First-principles data

Crystal, Space group, System, Functional, Remark, Result, lab value
Li2VO3 (010) surface, Cc, 8.5 Å film, GGA-PBE, -, ionization potential 4.58 eV, -
CuAu-ordered In0.5Ga0.5P, -, -, PW91, doubtful: it includes the strain energy of another functional's geometry, energy of mixing from InP and GaP in the F-43m structure 25.11 meV/atom, -
MoSeTe, P-6m2, -, DFT-LDA, -, computed widest gap near the Fermi level 0.531 eV; computed gap between filled and empty levels 0.531 eV, -
ordered Sb2S0.5Se1.5Te, Cm, -, rev-vdW-DF2, -, computed smallest direct gap 0.400 eV, -
ordered Ba0.75Sr0.25, P63/mmc, "neutral H interstitial (H_i), 24-atom cell, Sr-rich", PET-OMat-S (machine-learned potential), -, formation energy -0.57 eV, -
zinc-blende GaAs, F-43m, "neutral Ga vacancy, 32-atom cell", r2SCAN meta-GGA, "doubtful: the moment doesn't fit the electron count, so bands are partly filled on this k-mesh", net spin moment of the cell 1.889 μB; largest spin moment on one atom 0.117 μB, -
MnBiSbTe4, -, two-dimensional structure, GGA-PBEsol, -, largest spin moment on one atom 4.021 μB, -
AlB3N2As2, Imm2, -, r2SCAN meta-GGA, -, density 3.151 g/cm³; mean distance to the nearest neighbour 1.763 Å; lattice constant a 3.073 Å; lattice constant b 16.61 Å; lattice constant c 4.901 Å; mean distance from As to its 3 nearest neighbours 1.952 Å, -
ordered In0.5Ga0.5As0.5Sb0.5, R3m, "neutral antisite Sb on the As sublattice (SbAs), 28-atom cell, from the pure elements", GGA-PBEsol, -, formation energy 0.42 eV, -
Fe2PtNi9, P-3m1, -, PW91, -, net magnetic moment 0.96 μB per atom, -
Cd2Mg3ZnO6, Cm, -, GGA-PBE, -, density 4.646 g/cm³; mean distance to the nearest neighbour 2.028 Å; lattice constant a 12.41 Å; lattice constant b 3.393 Å; lattice constant c 8.012 Å; β of the conventional cell 103.3 °, -
ordered Hf0.5Zr0.5N, P4/mmm, "Ti replacing Zr (TiZr), 1 in 8", GGA-PBE, -, lattice constant a 3.215 Å; lattice constant c 4.548 Å; mean distance from the doped site to its 6 nearest neighbours 2.229 Å; change in volume per atom -1.178 %, -
wurtzite indium arsenide (11-20) surface, -, 10.7 Å film, r2SCAN meta-GGA, -, surface energy 0.51 J/m², "InAs (F-43m): surface energy = 0.43 J/m² (single crystal, (110) face, indentation)"
Ga5AlAs6, R3, "Si replacing As (SiAs) (site 3 of 4), 1 in 12", GGA-PBEsol, doubtful: it includes the strain energy of another functional's geometry, substitution energy 1.49 eV, -
ordered PtS0.4Se1.6, P1, "Bi replacing Pt (BiPt) (site 1 of 5), 1 in 10", GFN1-xTB (tight binding), -, density of states within about 0.4 eV of the Fermi level 0.335 states/eV per atom, -
silica, Cc, -, PBE+D3(BJ), -, computed smallest direct gap 5.512 eV, "SiO2 (P42/mnm): optical gap = 8.75 eV (single crystal, 290 K, optical absorption threshold)"
PtCu2, C2/m, -, GGA-PBE, -, volume 13.3 Å³ per atom, -
GeSi5, Imm2, "neutral Ge interstitial, 30-atom cell, Ge-rich", TPSS, doubtful: it includes the strain energy of another functional's geometry, formation energy 3.88 eV, -
KEuAu2Al2, Cm, -, GGA-PBE, -, formation energy -0.37 eV per atom, -
GeBiSbTe4, Pm, -, rev-vdW-DF2, -, lattice constant a 7.486 Å; lattice constant b 4.315 Å; lattice constant c 14.07 Å; density 6.789 g/cm³; mean distance to the nearest neighbour 2.989 Å; β of the conventional cell 100.3 °, -
C, Fmmm, "sheet, 1 layer", rVV10, -, cleavage energy 0.40 J/m², -
ordered Ge0.8Si0.2, R-3m, "Al replacing Si (AlSi), 1 in 14", PET-OMAD-S (machine-learned potential), -, substitution energy 0.06 eV, -
ordered Hf0.5Ti0.5Cl4, P2, -, optB88-vdW, -, bulk modulus 18 GPa, -
zinc-blende Sn0.5Ge0.5 (110) surface, -, "10.8 Å film, hydrogen-capped", DFT-LDA, -, computed smallest direct gap 0.909 eV, -
cobalt (110) surface, Fm-3m, 8.6 Å film, GGA-PBEsol, -, surface energy 2.89 J/m², "Co (Fm-3m): mean surface energy = 2.282 J/m² (high temperature, near melting point)"
SnSeS (110) surface, Imma, 10.6 Å film, HSE06@PBE, -, computed band gap 1.31 eV, "SnSeS (alloy, P-3m1): band gap = 1.59 eV (nanostructure, diffuse reflectance)"
cassiterite (tin dioxide), -, "(001) surface plane, 8.0 Å film", revTPSS, doubtful: it includes the strain energy of another functional's geometry, surface energy 2.09 J/m², -
α-germanium selenide, Pnma, "two-dimensional structure, 3 layers", RPBE, -, computed band gap 1.03 eV, "GeSe (Pnma): band gap = 1.26 eV (nanostructure, 4 layers, diffuse reflectance)"
Fe2CoNi, I-4m2, "(100) surface, 6.9 Å film", GGA-PBEsol, -, mean distance to the nearest neighbour 2.408 Å; distance between the film's outermost nuclei 5.285 Å; shortest distance between two atoms 2.376 Å, -
In2SiGeO7, Cm, -, TPSS, doubtful: it includes the strain energy of another functional's geometry, energy of mixing from In2Si2O7 and In2Ge2O7 in the C2/m structure 5.521 meV/atom, -
Cd8SeS3Te4, P3m1, -, PET-MAD-S 1.6 (machine-learned potential), -, elastic Debye temperature 162.8 K, -
molybdenum ditelluride, -, "neutral Mo vacancy (VMo) in a sheet, 36-atom cell", GGA-PBE, "doubtful: the moment doesn't fit the electron count, so bands are partly filled on this k-mesh", net spin moment of the cell 0.501 μB; largest spin moment on one atom 0.045 μB, -